Formula  Space group  Case  Functional  Remark  Result  experiment
CsNbO3  R3m  -  MACE-MPA-0 (machine-learned potential)  -  average volume per atom 16 A^3/atom  CsNbO3 (P21/c): volume = 18.67 Å³/atom (diffraction)
β-Ga2Se3  Cc  +4.5% biaxial strain in the (010) plane, other dimensions held  DFT-PBEsol  doubtful  static dielectric constant 13  -
Zn2SeCl2  P-3m1, no. 164  -  rVV10  -  average volume per atom 21 A^3/atom  -
rock-salt GaN  Fm-3m  -  DFT-PBEsol  doubtful: two programs disagree under PBEsol  average lattice thermal conductivity at 300 K 9.019 W/mK; mean phonon thermal conductivity κ_ph at 300 K, excluding phonon-isotope scattering 9.066 W/mK  GaN (phase not stated): thermal conductivity = 2.3 W/(cm K), or 230 W/(m K) (single crystal, approximate value, dislocation density below mid 10^6)
Mn4SSe3  Cm  -  DFT-PBEsol  not the ground state  average volume per atom 23 A^3/atom  -
Z phase (NbCrN)  -  -  DFT-r2SCAN  without LO-TO splitting  highest phonon wavenumber at q = 0 (without LO–TO splitting) 573 cm-1  -
TiSHI  R3m  -  r²SCAN+D3(BJ)  -  theoretical minimum direct band gap 1.479 eV  -
Pb2Cd2Se3Te  Pm  -  SevenNet-l3i5 (machine-learned potential)  -  average volume per atom 37 A^3/atom  -
Pb2Ge3C  Cm, no. 8  under an applied pressure of 6 GPa  DFT-PBEsol  -  min. optical phonon freq. at Γ (imag. as negative) 25.18 cm-1  -
famatinite Cu3SbS4  -  ε_[100] = +1%, uniaxial  mBEEF  -  N(E) within ~0.2 eV of E_F 0.161 states/eV per atom  -
In5GaP4Sb2  C222, no. 21  +1% uniaxial deformation along [010], cell otherwise fixed  DFT-HSE06  -  theoretical minimum direct band gap 0.596 eV; elastic strain energy 0.767 meV/atom; uniaxial stress (tension positive) 0.886 GPa  -
In3GaAs4  R3m  on the lattice of In3GaP4  HLE17  -  theoretical energy gap 0.3 eV  unstrained In3GaAs4 (alloy, F-43m): band gap = 0.57 eV (13 K, photoluminescence)
SrAcGaO4  I4mm  -  r²SCAN+D4  doubtful  harmonic mean of the directional hole effective masses 1.948 mₑ  -
MgYScHfO6  R3, no. 146  -  DFT-PBEsol  -  min. optical phonon freq. at Γ (imag. as negative) 145.7 cm-1; mean clamped-ion dielectric constant 4.328; isotropically averaged refractive index n(λ → ∞) 2.080; double refraction (n_e − n_o) -0.045  -
Nb2Pd  P4/nmm, no. 129  -  DFT-r2SCAN  -  average volume per atom 17 A^3/atom  -
copper aluminum telluride  Pm, no. 6  under an applied pressure of 2 GPa  HSE06+D3  doubtful  min. optical phonon freq. at Γ (imag. as negative) 37.71 cm-1  -